DFT results

With DFT (PBE), we obtain for AlGa3As4 (Pm-3m) an enthalpy of mixing ΔH_mix from the Fm-3m end members AlAs and GaAs of 5.526 meV per atom.
With HSE06 hybrid DFT, we obtain for the (110) surface of chalcopyrite CuInSe2 (I-42d) (8.2 Å film) an ionisation energy of 5.67 eV. In experiments on CuInSe2 (I-42d), the ionisation energy is 5.65 eV (single crystal, (011) face, photoelectron spectroscopy).
With DFT (PBEsol), we obtain for WMoSi4 (Cmmm) an average volume per atom of 13.3 A^3/atom.
With DFT-LDA, we obtain for InGaSe2 (P-3m1) a computed direct band gap of 0.211 eV.
Calculations on the (110) facet of zinc-blende GaSb (10.8 Å thin film) with PW91 yield a computed energy band gap of 0.46 eV. Experiment gives bulk GaSb (cubic, F-43m) a band gap of 0.72 eV (300 K).
Calculations on SrPbLa4O8 (Amm2) with DFT (PBE) (remark: doubtful: the cell and its end members may not have kept one structure) yield an enthalpy of mixing ΔH_mix from the Cmcm end members SrLa2O4 and PbLa2O4 of 0.213 meV per atom.
With DFT (PBE), we obtain for a gallium-on-beryllium substitution in quartz-type BeF2 (P3121) (1 out of 9) an a-axis length of 4.989 Å, a unit-cell edge length c of 5.230 Å and an average distance from the dopant site to its 4 nearest neighbors of 1.979 Å.
With PET-OMat-S (machine-learned potential), we obtain for B20 CoSi (P213) an average volume per atom of 10.9 A^3/atom.
With DFT (PBEsol), we obtain for Li4ZrTiSi2O10 (P4mm) a volumetric mass density of 3.364 g/cm3, an average nearest-neighbor distance of 1.772 Å, an a-axis length of 6.597 Å, a unit-cell edge length c of 4.344 Å, an average Ti nearest-neighbor distance of 1.709 Å and an average Zr nearest-neighbor distance of 1.918 Å.
With PET-MAD-S 1.6 (machine-learned potential), we obtain for a lutetium-on-silver substitution in Heusler LiAg2In (1 out of 16) a ΔE_sub of -0.03 eV.
With vdW-DF, we obtain for an antimony-on-tellurium substitution in NbWSe2Te2 (P-6m2) (doped with 25% antimony) a density of states N(E) averaged over approximately EF ± 0.4 eV of 0.408 states/eV per atom.
With DFT (PBE), we obtain for PtPdSn8 (C222) an a-axis length of 6.546 Å, a cell length b of 11.65 Å, a unit-cell edge length c of 6.532 Å, a volumetric mass density of 8.343 g/cm3, an average nearest-neighbor distance of 2.832 Å and a shortest interatomic distance of 2.830 Å.
Calculations on ScInAl2O6 (Cm) with mBJ yield a me* of 0.51 m₀.
With DFT (PBEsol), we obtain for the (11-20) surface of NiCuAl3 (P-3m1) (8.1 Å film) (remark: doubtful) a density of states N(E) averaged over approximately EF ± 0.2 eV of 0.376 states/eV per atom.
With DFT (PBE), we obtain for a neutral cesium-site vacancy in CsPbBr3 (I4/mcm) (30-atom simulation cell) an average outward displacement of the defect's nearest neighbors of 0.154 Å and a maximum host-atom displacement of 0.349 Å.
Calculations on YLuO3 (C2/m) with DFT (PBEsol) yield a hole eff. mass (directional harmonic avg.) of 0.894 m₀, a GH of 50.21 GPa, a modulus of elasticity (Hill average) of 136.1 GPa, a frequency of the highest optical mode at Γ in the computed cell of 603.9 cm⁻¹, an enthalpy of mixing ΔH_mix from the P-3m1 end members Y2O3 and Lu2O3 of 1.800 meV per atom and a Poisson's ratio (Hill) of 0.355.
Calculations on NiAl (R-3m) with EAM (force field) yield an average volume per atom of 12.2 A^3/atom. When NiAl (Pm-3m) is measured, the volume is 11.96 Å³/atom (diffraction).
Calculations on the (110) facet of Li2ZnGe (F-43m) (6.5 Å thin film) with DFT (PBE) yield a work function of 3.90 eV.
Calculations on the (11-20) surface of CdSnAs2 (R-3m) (4.0 Å film) with PET-MAD-S 1.6 (machine-learned potential) yield a surface formation energy of 0.30 J/m2.
With DFT (PBE), we obtain for a neutral silicon-site vacancy (next to 5 Si, 2 Ta and 3 W) in TaW3Si8 (Pmmm) (24-atom simulation cell) a density of states N(E) averaged over approximately EF ± 0.4 eV of 0.355 states/eV per atom.
With DFT (PBEsol), we obtain for KRbCrF6 (F-43m) a frequency of the highest optical mode at Γ in the computed cell of 607.8 cm⁻¹, a maximum spin magnetic moment on a single atom of 1.884 μ_B and an enthalpy of mixing ΔH_mix from the Fm-3m end members Rb2CrF6 and K2CrF6 of 2.930 meV per atom.
With PBE+D3, we obtain for wurtzite CdS a computed energy band gap of 1.19 eV. In the lab, it shows a band gap of 2.41 eV (wurtzite, direct).
With DFT-LDA, we obtain for the (100) facet of Ni2GeSi (Pmn21) (8.4 Å thin film) a work function of 4.74 eV.
With rev-vdW-DF2, we obtain for neutral sulfur on the antimony site (site 2 of 2) in a sheet of GeSb2S4 (28-atom simulation cell, with respect to the elemental phases) an energy of formation of 0.85 eV.
With rev-vdW-DF2, we obtain for GeTe (Ibam) a formation energy per atom of 0.06 eV per atom. When GeTe (R3m) is measured, the formation enthalpy is -7.8 kcal/mol (298 K).
With r2SCAN meta-GGA, we obtain for the (001) facet of AgReO4 (I41/a) (5.8 Å thin film) a computed energy band gap of 2.24 eV.
Calculations on In6C3Te2S (Cm) with DFT (PBE) yield a volumetric mass density of 5.746 g/cm3, an average nearest-neighbor distance of 2.356 Å, an a-axis length of 6.818 Å, a cell length b of 11.82 Å, a unit-cell edge length c of 7.606 Å and an angle β between the conventional lattice vectors a and c of 107.3 degrees.
Calculations on Li3GaAl2O6 (C2/m) with DFT (PBEsol) yield a me* of 0.53 m₀.
Calculations on a neutral platinum-site vacancy in BaPtSi (P213) (24-atom simulation cell) with DFT (PBE) yield a density of states N(E) averaged over approximately EF ± 0.4 eV of 0.351 states/eV per atom.
Calculations on Li4ZnCdCl8 (F-43m) with SevenNet-l3i5 (machine-learned potential) yield an average volume per atom of 21.5 A^3/atom.
Calculations on the (11-20) surface of WC-type VN (P-6m2) (5.5 Å film) with PET-OMAD-S (machine-learned potential) yield a surface formation energy of 3.37 J/m2.
With r2SCAN meta-GGA, we obtain for a nitrogen-on-oxygen substitution (next to 1 Hf and 2 Zr) in HfZr2TiO8 (Cmmm) (1 out of 16) a computed widest band gap in the vicinity of the Fermi level of 1.404 eV and a computed highest occupied to lowest unoccupied eigenvalue gap of 1.248 eV.